compound	space group	system	theory	remark	result	lab value
hexagonal La2Ni2GeAs	P-6m2	Ca substituting for La, site fraction 1/8	PET-OMat-S (machine-learned potential)	-	substitutional energy 0.76 eV	-
trigonal ordered Zr0.5Ti0.5N	P-3m1	neutral antisite Zr on the Ti sublattice (site 2 of 2), 48-atom supercell, referenced to the pure elements	MACE-MPA-0 (machine-learned potential)	-	E_form 0.26 eV	-
orthorhombic SrPb4Se5(010)	Immm	d_slab = 6.1 Å	DFT (PBEsol)	-	calculated E_g^dir 1.152 eV	-
rhombohedral Ba2Pt6SiAs(11-20)	R-3m	d_slab = 6.7 Å	MACE-MPA-0 (machine-learned potential)	-	specific surface energy 0.87 J m-2	-
cubic TlPdF3	Pm-3m	neutral antisite Tl on the Pd sublattice, 40 atoms per supercell	HISS	doubtful: the cells may be in different spin or electronic states, so their differences needn't come from the stated change	near-Fermi-level density of states (DOS, window half-width ≈ 0.4 eV) 0.159 states/eV per atom	-
triclinic TaNb2Si5Ge	P1	-	DFT (PBEsol)	-	near-Fermi-level density of states (DOS, window half-width ≈ 0.4 eV) 0.315 states/eV per atom; Voigt–Reuss–Hill shear modulus 143.9 GPa; Young's modulus (Voigt–Reuss–Hill average) 343.2 GPa; highest Γ-point phonon frequency of the simulation cell 399.5 cm^-1; ΔH_mix relative to TaNb2Ge6 (C222) and TaNb2Si6 (C222) 8.913 meV/atom; VRH Poisson's ratio 0.192	-
Ca2PdAu	-	film, in (010) orientation,, thickness t ≈ 9 Å (ordered-cell indices), Zn substitution at the outermost Au sites	DFT (r2SCAN)	-	vacuum work function 3.11 eV	-
triclinic AgCN4H4	P-1	neutral antisite N on the Ag sublattice, 40-atom supercell, referenced to the pure elements	HSE06+D3(BJ)	doubtful: it includes the strain energy of another functional's geometry	E_form 3.74 eV	-
padmaite (PdBiSe)	-	neutral antisite Pd on the Se sublattice, 24-atom supercell, referenced to the pure elements	hybrid DFT (HSE06)	doubtful: it includes the strain energy of another functional's geometry	E_form 1.15 eV	-
tetragonal Hf2NiZnN(100)	P4/nmm	d_slab = 10.2 Å	DFT (r2SCAN)	-	near-Fermi-level density of states (DOS, window half-width ≈ 0.2 eV) 0.487 states/eV per atom	-
cubic NbRh3	Pm-3m	Pt substituting for Rh, 3.7% Pt-doped	DFT (LDA)	-	near-Fermi-level density of states (DOS, window half-width ≈ 0.4 eV) 0.620 states/eV per atom	-
tetragonal HfZrAg	P4/mmm	-	PET-MAD-S 1.6 (machine-learned potential)	-	K_0 100 GPa	-
Cu2CdSiS4	I-42m	(100) surface, 8.1 Å film	DFT (LDA)	doubtful: the gap is so narrow that the bands may be crossed or inverted	calculated E_g^dir 0.146 eV	bulk Cu2CdSiS4 (Pmn21): band gap = 2.52 eV (powder, UV/Vis/NIR diffuse reflectance)
TiCu4ZnAl2	P4/mmm	neutral Al-on-Zn antisite, 32-atom cell	DFT (r2SCAN)	-	mean outward relaxation of the nearest neighbours around the defect -0.003 angstrom; maximum host-atom displacement 0.012 angstrom	-
β-WB(100)	Cmcm	d_slab = 9.5 Å	hybrid DFT (HSE06)	-	near-Fermi-level density of states (DOS, window half-width ≈ 0.2 eV) 0.320 states/eV per atom	-
trigonal Zr10ZnCdPb6	P-31m	-	BEEF-vdW	-	near-Fermi-level density of states (DOS, window half-width ≈ 0.4 eV) 0.791 states/eV per atom; ΔH_mix relative to Zr5CdPb3 (P63/mcm) and Zr5ZnPb3 (P63/mcm) 3.345 meV/atom	-
orthorhombic In4Ga4As3Sb5	Pmm2	Sn substituting for Sb (site 2 of 5), site fraction 1/10	GAM	doubtful	total spin moment m_s of the cell 0.170 μ_B; largest single-site spin moment (m_max) 0.021 μ_B	-
trigonal Sn3PtS8	P-3m1	-	r²SCAN+D3(BJ)-ATM+SOC	-	ΔE_f -0.58 eV per atom	-
trigonal BaLaPd2Ga2	P-3m1	-	MACE-MPA-0 (machine-learned potential)	-	K_0 54 GPa	-
Hf2Ti2Se7Te	-	neutral vacant Se site (site 7 of 7) in a sheet, 36 atoms per supercell	DFT (PBEsol)	doubtful	vacuum work function 5.04 eV	-
triclinic V8GaC4	P-1	neutral vacant vanadium site (site 1 of 4), 26 atoms per supercell	hybrid DFT (HSE06)	-	near-Fermi-level density of states (DOS, window half-width ≈ 0.4 eV) 0.459 states/eV per atom	-
monoclinic Sc3SbSe2(010)	C2/c	d_slab = 11.7 Å	r²SCAN+SOC	-	near-Fermi-level density of states (DOS, window half-width ≈ 0.2 eV) 0.634 states/eV per atom	-
tetragonal HfZr2NbN4	P4/mmm	Bi substituting for Zr, site fraction 1/8	TM	-	near-Fermi-level density of states (DOS, window half-width ≈ 0.4 eV) 0.350 states/eV per atom	-
orthorhombic Ti7VSi8	Pmmm	Hf substituting for Ti (site 5 of 5), 14.3% Hf-doped	hybrid DFT (HSE06)	-	near-Fermi-level density of states (DOS, window half-width ≈ 0.4 eV) 0.427 states/eV per atom	-